Calculated properties

Within DFT-PBEsol, NiAsO3 (R3c) (remark: not the ground state) is found to have a V/N of 10.3 Å^3/atom.
Within DFT-PBEsol, cubic HfO2 (remark: without LO-TO splitting) is found to have a highest optical phonon frequency at Γ of 580 cm⁻¹. Experiment gives HfO2 (P21/c) a highest zone-centre phonon of 773 cm⁻¹ (Raman scattering).
Within DFT-r2SCAN, tetragonal BiHf2NaO6 (P4/mmm, no. 123) (at 10 GPa) is found to have a V/N of 12.8 Å^3/atom.
cubic CsF3Pb was studied in DFT-PBE, where its calculated minimum vertical band gap equals 2.870 eV.
baddeleyite-type O2Ti (+3% shear strain between [001] and [010]) was studied in DFT-r2SCAN, where its calculated energy band gap equals 2.68 eV. Measurements on unstrained O2Ti (anatase, I41/amd) find a band gap of 3.2 eV.
R8 Si (R-3) was studied in GFN1-xTB (tight binding), where its compression modulus equals 72 GPa. Measurements on it find a bulk modulus of 108 GPa (Si-XII (r8), pressure derivative fixed at 5, compression).
Within PET-OMAD-S+D3(BJ) (machine-learned potential), trigonal Mo2SSe3 (P3m1, no. 156) (+3% shear strain between [1-100] and [11-20]) is found to have an E_strain of 3.715 meV per atom and a τ_shear of 2.203 GPa.
Within DFT-r2SCAN, W2Si3C5 (I-4m2) (-2% biaxial strain in the (001) plane) is found to have an average in-plane stress (σxx + σyy)/2 (tensile > 0) of -8.012 GPa.
Within DFT (LDA), trigonal Mo2W (P-3m1, no. 164) (+2.4% uniaxial strain along [0001], other dimensions held) is found to have a N(E) within ~0.2 eV of EF of 0.546 states/eV per atom and an average Fermi velocity of 7.675 10⁵ m/s.
Within PBE+D4, InGa2AlSe4 (P3m1) (-1% biaxial strain in the (0001) plane) is found to have a calculated energy band gap of 0.92 eV.
trigonal Mo2S3Te (P-3m1, no. 164) (P3m1 order with 5% unlike pairs) was studied in WC (remark: doubtful: it includes the strain energy of another functional's geometry), where its energy difference ΔE with respect to the P3m1 arrangement having 14% dissimilar-atom pairs equals 5.053 meV per atom.
Within DFT-HSE06, trigonal Ce2HfO6 (P-3m1, no. 164) is found to have a calculated energy band gap of 3.30 eV.
calcite-type BGaO3 was studied in DFT-PBEsol, where its elastic modulus C33 equals 272.0 GPa, its elastic modulus C44 equals 85.90 GPa, its Voigt-Reuss-Hill Poisson ratio ν_VRH equals 0.275, its isotropic aggregate VP equals 8.350 km/s, its aggregate shear-wave velocity VS equals 4.652 km/s and its Debye temperature ΘD from the average sound velocity equals 752.2 K.
spinel ZnIn2O4 (Fd-3m) was studied in vdW-DF-C09, where its calculated minimum vertical band gap equals 1.210 eV.
Within MACE-MPA-0 (machine-learned potential), trigonal BrILa (P-3m1, no. 164) (P-3m1 order with 25% unlike pairs) (remark: doubtful: it includes the strain energy of another functional's geometry) is found to have a ΔEf of -1.77 eV atom⁻¹.
TiCrO4 (Pmn21) (+0.75% shear strain between [010] and [001]) was studied in DFT-PBEsol, where its average nearest-neighbor distance equals 1.879 Å, its shortest O–X distance (X in the first shell) equals 1.830 Å and its maximum first-shell O–neighbour separation r_max equals 2.013 Å.
Within WC, OsAgS3 (R3c) (+2% biaxial strain in the (0001) plane) is found to have a calculated energy band gap of 0.00 eV.
trigonal C8PbSi7 (P3m1, no. 156) was studied in PET-MAD-S 1.6 (machine-learned potential), where its elastic modulus C44 equals 119.0 GPa, its Voigt-Reuss-Hill Poisson ratio ν_VRH equals 0.194, its isotropic aggregate VP equals 9.110 km/s, its aggregate shear-wave velocity VS equals 5.615 km/s and its Debye temperature ΘD from the average sound velocity equals 822.2 K.
Within PBE+D3, tetragonal CaO4Sn2Zn (I4mm, no. 107) is found to have an electron band mass of 0.38 m_e.
rhombohedral Bi2SeTe2 (R3m, no. 160) (+1.6% uniaxial strain along [1-100]) was studied in PBE+D3(BJ), where its unit-cell edge length a equals 4.356 Å, its unit cell dimension c equals 29.32 Å, its theoretical density equals 7.854 g/cm³, its average nearest-neighbor distance equals 3.025 Å, its shortest Bi–X distance (X in the first shell) equals 2.909 Å and its maximum first-shell Bi–neighbour separation r_max equals 3.273 Å. Measurements on unstrained Bi2SeTe2 (kawazulite, R-3m) find a density of 7.5 g/cm³.
Within DFT (LDA), HgPBr (Cm) (+1.5% biaxial strain in the (001) plane) is found to have a V/N of 26.0 Å^3/atom.
Within GFN1-xTB (tight binding), rock salt PbSe (Fm-3m, no. 225) (-2% biaxial strain in the (001) plane) is found to have an E_strain of 19.78 meV per atom and an average in-plane stress (σxx + σyy)/2 (tensile > 0) of -6.393 GPa.
Within DFT-PBE, Sn2SiGe7C10 (C2) (+2.25% shear strain between [100] and [001]) is found to have a direction-averaged hole mass mh (harmonic mean) of 0.373 m_e, an E_strain of 3.437 meV per atom and a τ_shear of 3.804 GPa.
Within DFT-PBEsol, NaReS4 (I41/amd) is found to have an electron band mass of 0.65 m_e.